Simulation summary

Calculations on orthorhombic ErSCl in Pmmn with HSE06+D3 yield a heat of formation of -2.48 eV atom⁻¹. In experiments on LaAsO4 (P21/c), the formation enthalpy is -1556.9 kJ/mol, or -2.6894 eV/atom (298 K). Calculations on LaAsO4 in I41/a with r2SCAN yield a heat of formation of -2.60 eV atom⁻¹. Calculations on orthorhombic MgZn2Se3 in Cmc21 with r²SCAN+rVV10 yield a heat of formation of -1.02 eV atom⁻¹. With HSE06, we obtain for monoclinic SrZn2(AsO4)2 in P21/c a heat of formation of -1.80 eV atom⁻¹. Calculations on tetragonal GaAlP2 in P-4m2 with HSE06 yield a heat of formation of -0.63 eV atom⁻¹. With vdW-DF-cx, we obtain for trigonal GeSiTe3 in P-31m a heat of formation of -0.06 eV atom⁻¹. Calculations on YCoGa2 in Cmcm with r2SCAN yield a heat of formation of -0.51 eV atom⁻¹. With r2SCAN, we obtain for rhombohedral GaAlSb2 in R3m a heat of formation of -0.25 eV atom⁻¹. Calculations on rhombohedral Rb3Pd4F12 in R-3m with r2SCAN yield a heat of formation of -1.99 eV atom⁻¹. With r²SCAN+rVV10, we obtain for tetragonal Y5CuTe4 in I4/m a heat of formation of -1.30 eV atom⁻¹. With r²SCAN+U, we obtain for orthorhombic RbTlTe in Pnma a heat of formation of -0.82 eV atom⁻¹. Calculations on monoclinic Li5InS4 in P21/m with r²SCAN+rVV10 yield a heat of formation of -1.32 eV atom⁻¹. Experimentally, ThSiO4 (I41/amd) has a formation enthalpy of -2118 kJ/mol (by oxide melt solution calorimetry). With r²SCAN+rVV10, we obtain for zircon-type ThSiO4 a heat of formation of -3.67 eV atom⁻¹. Calculations on tetragonal AgCd2AlSe4 in I-42m with r2SCAN yield a heat of formation of -0.75 eV atom⁻¹. Calculations on monoclinic Ca3Ga2P4 in C2/c with r2SCAN yield a heat of formation of -1.05 eV atom⁻¹. Calculations on orthorhombic Li2Cu7Zn3 in Fmmm with r2SCAN yield a heat of formation of -0.09 eV atom⁻¹. Calculations on Sc3SbTe3 in P21/m with r²SCAN+rVV10 yield a heat of formation of -1.31 eV atom⁻¹. Calculations on tetragonal Ba4LaO5 in I4 with r²SCAN+rVV10 yield a heat of formation of -2.91 eV atom⁻¹. With r²SCANh, we obtain for tetragonal GaMoO4 in I41md a heat of formation of -2.04 eV atom⁻¹. With r2SCAN, we obtain for cubic Sc4ZnAl3 in Im-3m a heat of formation of -0.46 eV atom⁻¹. Calculations on KCu2NbSe4 in Ama2 with r2SCAN yield a heat of formation of -0.87 eV atom⁻¹. Calculations on hexagonal Sc10Ge3Sb3 in P-62m with r2SCAN yield a heat of formation of -0.92 eV atom⁻¹. Calculations on triclinic YSbO4 in P-1 with r2SCAN yield a heat of formation of -2.62 eV atom⁻¹. Calculations on Mg6InGa3 in P21/m with r2SCAN yield a heat of formation of -0.11 eV atom⁻¹. With r2SCAN, we obtain for rhombohedral Zr2GeTe in R3m a heat of formation of -0.97 eV atom⁻¹. Calculations on trigonal ScVCl6 in P-31c with r2SCAN yield a heat of formation of -2.03 eV atom⁻¹. Calculations on monoclinic Sc5Se8 in C2/m with r²SCAN+rVV10 yield a heat of formation of -1.82 eV atom⁻¹. Calculations on NaY2Te3 in Immm with r²SCAN+rVV10 yield a heat of formation of -1.56 eV atom⁻¹. With r2SCAN, we obtain for orthorhombic ZrTi2Bi in Cmcm a heat of formation of -0.32 eV atom⁻¹. Calculations on rhombohedral MnSnF6 in R-3 with r²SCAN+rVV10 yield a heat of formation of -2.85 eV atom⁻¹. When ZnSiAs2 (I-42d) is measured, the formation enthalpy is -92.9 kJ/mol. With r²SCAN+rVV10, we obtain for chalcopyrite ZnSiAs2 in I-42d a heat of formation of -0.27 eV atom⁻¹. Calculations on tetragonal Sr3TiVO7 in I4mm with r²SCAN+U yield a heat of formation of -3.20 eV atom⁻¹.